Computed values

* Mg<sub>8</sub>S<sub>4</sub>Se<sub>3</sub>Te (#156), +0.75% biaxial strain parallel to (0001): r2SCAN meta-GGA volume per atom 25.4 Å³ per atom
* TaNiAl2 (I-4m2), -3% uniaxial strain along [001]: optB86b-vdW volume per atom 14.5 Å³ per atom
* CoGd<sub>4</sub>Mg (#216): PBE+U volume per atom 27.2 Å³ per atom
* antiperovskite InLa<sub>3</sub>N (#221): CHGNet 0.3.0 (machine-learned potential) volume per atom 27.4 Å³ per atom; vs experiment: volume 26.96 Å³/atom (diffraction)
* MoS<sub>2</sub>Se<sub>2</sub>W (#187), +1% biaxial strain parallel to (0001): PET-OMAD-S+D3(BJ) (machine-learned potential) volume per atom 17.7 Å³ per atom
* CrN<sub>2</sub>W (#164), uniaxial strain ∥ [0001]: -2%: DFT (PBEsol) (remark: doubtful) volume per atom 8.9 Å³ per atom
* BaSnN3 (Pm-3m): DFT (PBE) volume per atom 15.8 Å³ per atom
* Ga<sub>3</sub>Pd<sub>7</sub> (#12), -3% biaxial strain parallel to (001): DFT (PBE) volume per atom 14.8 Å³ per atom
* α-cristobalite O<sub>2</sub>Si (#92): DFT (PBE) volume per atom 15.4 Å³ per atom; vs experiment: volume 14.40 Å³/atom (338 K, diffraction)
* GePt<sub>6</sub>Si<sub>2</sub> (#174), uniaxial strain ∥ [0001]: +1%: PET-OMat-S (machine-learned potential) volume per atom 15.2 Å³ per atom
* C14 Os<sub>2</sub>Zr, -2.4% biaxial strain parallel to (0001): PET-MAD-S 1.6 (machine-learned potential) volume per atom 16.3 Å³ per atom; vs experiment: unstrained Os2Zr (P63/mmc): volume 16.57 Å³/atom (diffraction)
* S<sub>8</sub>Ti<sub>5</sub> (#12): r2SCAN meta-GGA volume per atom 18.1 Å³ per atom
* ordered NiSi<sub>0.25</sub>Ge<sub>0.75</sub> (#6), +1% biaxial strain parallel to (001): DFT (PBE) volume per atom 13.5 Å³ per atom
* ordered Ba<sub>0.8</sub>Ca<sub>0.2</sub>O (#139): SevenNet-0 (machine-learned potential) volume per atom 20.7 Å³ per atom
* cubic Laves phase Al<sub>2</sub>La: DFT (PBEsol) volume per atom 21.8 Å³ per atom
* ordered Sn<sub>0.2</sub>Si<sub>0.8</sub>C (#44), -0.5% biaxial strain parallel to (001): GFN1-xTB (tight binding) volume per atom 11.5 Å³ per atom